Computed values

- TiN in P63/mmc: SCAN+rVV10 E<sub>f</sub> -1.82 eV atom⁻¹ [lab value: TiN (NaCl type, Fm-3m): formation enthalpy -336 kJ/mol (298 K)]
- C16H6S6 in C2/c, at 0.5 GPa: r2SCAN+D4 V/N 12.2 Å³ per atom [lab value: C16H6S6 (C2/c) at ambient pressure: volume 12.73 Å³/atom (160 K, diffraction)]
- hexagonal TaMo<sub>2</sub>TiS<sub>8</sub> in P-6m2: TPSS (remark: doubtful: it includes the strain energy of another functional's geometry) E<sub>f</sub> -0.97 eV atom⁻¹
- rhombohedral ZnCo<sub>2</sub>RuSc<sub>4</sub> in R-3m: r2SCAN+rVV10 E<sub>f</sub> -0.37 eV atom⁻¹
- Fe8Ag in I4/mmm, -3.6% biaxial strain in the (001) plane, other dimensions held: GGA-PBEsol net spin moment 1.96 Bohr magnetons per atom
- PuGa2 in P6/mmm: rMS-RPBEl E<sub>f</sub> -0.53 eV atom⁻¹ [lab value: formation enthalpy -189.9 kJ/mol, or -0.6562 eV/atom (solution calorimetry)]
- monoclinic NiPd<sub>3</sub>Co in Cm: MACE-MPA-0 (machine-learned potential) Voigt–Reuss–Hill shear modulus 61.95 GPa, polycrystalline Young's modulus (Hill) 165.9 GPa, ν<sub>VRH</sub> 0.339, longitudinal wave speed c<sub>L</sub> in a polycrystal 4.926 km s⁻¹, polycrystalline transverse sound velocity 2.430 km s⁻¹, Debye temperature from elastic constants 338.4 K
- hexagonal MoNbSeTe<sub>3</sub> in P-6m2: DFT-LDA (remark: doubtful: it includes the strain energy of another functional's geometry) E<sub>f</sub> -0.47 eV atom⁻¹
- V2Cu in Fmmm, +1.6% biaxial strain in the (001) plane: SG4 near-Fermi-level density of states (DOS, window half-width ≈ 0.2 eV) 0.867 states/eV per atom, Fermi-surface average of v<sub>F</sub> 3.215 10⁵ m/s, strain-induced change in total energy 4.903 meV atom⁻¹, mean biaxial stress (tension positive) 3.911 GPa
- Ag3Cu5 in P2/m, +3% biaxial strain in the (001) plane, other dimensions held: EAM (force field) strain-induced change in total energy 17.74 meV atom⁻¹, mean biaxial stress (tension positive) 6.330 GPa
- cubic Zn<sub>6</sub>NAsBi<sub>2</sub> in Fm-3m: MACE-MPA-0 (machine-learned potential) lowest optical phonon frequency at Γ (imaginary shown as negative) -73.89 cm^-1
- trigonal Al<sub>2</sub>ZnGeO<sub>6</sub> in P-3m1: rev-vdW-DF2 elastic modulus C<sub>44</sub> 29.81 GPa, ν<sub>VRH</sub> 0.253
- monoclinic Ba<sub>2</sub>Si<sub>3</sub>O<sub>8</sub> in P2<sub>1</sub>, +0.75% biaxial strain parallel to (001): PBEsol+D3(BJ) V/N 15.1 Å³ per atom [lab value: unstrained Ba2Si3O8 (P21): volume 15.67 Å³/atom (diffraction)]
- Nb, -1.6% biaxial strain parallel to (110): r²SCAN near-Fermi-level density of states (DOS, window half-width ≈ 0.2 eV) 1.471 states/eV per atom, Fermi-surface average of v<sub>F</sub> 5.733 10⁵ m/s, strain-induced change in total energy 3.818 meV atom⁻¹, mean biaxial stress (tension positive) -2.231 GPa
- monoclinic SiH<sub>2</sub>Br<sub>2</sub> in C2/c: HSE06+D3 calculated energy band gap 6.15 eV
- Cs2RbMnO4 in Imm2, spins parallel: TASK net spin moment 0.25 Bohr magnetons per atom
- TaRh in P21/m: optB88-vdW V/N 16.1 Å³ per atom
- trigonal SnTi<sub>2</sub>SSe<sub>5</sub> in P3m1: HSE06+D3(BJ) calculated energy band gap 0.40 eV
- Sc4PSeS2 in P2/m, -1% biaxial strain in the (100) plane: r²SCAN near-Fermi-level density of states (DOS, window half-width ≈ 0.2 eV) 0.422 states/eV per atom, strain-induced change in total energy 2.082 meV atom⁻¹, mean biaxial stress (tension positive) -1.666 GPa
- rhombohedral Mn<sub>3</sub>Mg<sub>4</sub>S<sub>6</sub>Se in R3m, fixed Mg<sub>4</sub>Hg<sub>3</sub>S<sub>6</sub>Se cell: HSE (remark: doubtful: two programs disagree under PBEsol) calculated energy band gap 2.57 eV
- C6H6N2O2Te in P-1: DFT-LDA calculated smallest valence-to-conduction band gap at the same k-point 2.208 eV
- In4Al2N3Sb3 in P3m1: WC near-Fermi-level density of states (DOS, window half-width ≈ 0.4 eV) 0.315 states/eV per atom
- Ge3SeTe2 in Immm: GGA-PBEsol V/N 24.3 Å³ per atom
- rhombohedral Al<sub>2</sub>Ga<sub>3</sub>In<sub>2</sub>Sb<sub>7</sub> in R3m: HSE calculated energy band gap 0.54 eV
- tetragonal GaCr in P4/nmm: GGA-PBEsol V/N 12.8 Å³ per atom [lab value: GaCr (R-3m): volume 13.78 Å³/atom (diffraction)]
- orthorhombic PbZr<sub>3</sub>C in Cmcm: GGA-PBEsol calculated energy band gap 0.00 eV
- MnAgIn2Te4 in I-42m, +1.5% biaxial strain in the (001) plane: r²SCAN calculated energy band gap 0.00 eV
- RbNaCuP in P21/m: r²SCAN V/N 25.8 Å³ per atom
- cubic SnMg<sub>6</sub>SiNF in F-43m, uniaxial [111] strain of -1.6%: revTPSS strain-induced change in total energy 1.718 meV atom⁻¹, uniaxial stress σ (positive in tension) -1.823 GPa
- tetragonal I in I4/mmm: r2SCAN+rVV10 density ρ 5.503 g/cc, average nearest-neighbor distance 3.210 Å, cell length a 3.210 Å, c lattice constant 7.432 Å, average distance from the I site to its 4 nearest neighbors 3.210 Å [lab value: I (I2 molecular solid, Cmce): density 4.93 g/cm³ (298 K)]
- tetragonal Zn<sub>4</sub>Sb<sub>2</sub>S in I4/mmm: r2SCAN+SOC V/N 22.4 Å³ per atom
- tetragonal WSbBi in I4/mmm: SCAN+rVV10 (remark: doubtful: it includes the strain energy of another functional's geometry) E<sub>f</sub> 0.23 eV atom⁻¹